Computed values

tetragonal AlSr$_2$O$_3$H in I4mm, #107, at 3 GPa by PET-OMat-S (machine-learned potential) => volume per atom 13 A^3/atom
YZrPd2 in Amm2 by HISS => volume per atom 20 A^3/atom
orthorhombic Mo$_3$TaTi$_2$ in Cmmm, #65 by HSE06 => volume per atom 16 A^3/atom
hexagonal ScLu$_3$B$_8$ in P6/mmm, #191 by r2SCAN+SOC => volume per atom 11 A^3/atom
monoclinic HgMoO$_4$ (mercuric molybdate) in C2/c, #15 by PBEsol => volume per atom 14 A^3/atom; vs experiment: volume 13.58 Å³/atom (diffraction)
monoclinic Hg$_4$Se$_2$STe in Pm, #6 by Stillinger-Weber (force field) => volume per atom 29 A^3/atom
wurtzite BeSe in P63mc, +1.5% biaxial strain in the (11-20) plane by PBEsol => volume per atom 17 A^3/atom
pyrite-type palladium diselenide, +0.75% biaxial strain in the (001) plane by PET-OMAD-S (machine-learned potential) => volume per atom 19 A^3/atom; vs experiment: unstrained PdSe2 (Pbca): volume 21.20 Å³/atom (diffraction)
stannite SnHgCu$_2$Te$_4$ by r2SCAN => volume per atom 30 A^3/atom
trigonal ZnSbAs in P3m1, #156 by r2SCAN => volume per atom 22 A^3/atom
monoclinic In$_2$Si$_2$O$_7$ (indium pyrosilicate) in C2/m, #12, -2.4% uniaxial strain along [010] by r2SCAN => volume per atom 12 A^3/atom; vs experiment: unstrained In2Si2O7 (C2/m): volume 11.89 Å³/atom (300 K, diffraction)
hexagonal GaPtHf in P6$_3$/mmc, #194 by optB88-vdW => volume per atom 17 A^3/atom
orthorhombic Sc$_4$As$_3$S in Cmmm, #65, -2% biaxial strain in the (001) plane by r2SCAN+SOC => volume per atom 19 A^3/atom
2H delafossite silver aluminum oxide, +2% uniaxial strain along [0001] by r2SCAN => volume per atom 11 A^3/atom; vs experiment: unstrained AgAlO2 (P63/mmc): volume 11.09 Å³/atom (diffraction)
ScNbO4 in C2/m by r2SCAN => volume per atom 14 A^3/atom
LuCoH6 in R-3m, +2.25% biaxial strain in the (0001) plane by r2SCAN => volume per atom 7 A^3/atom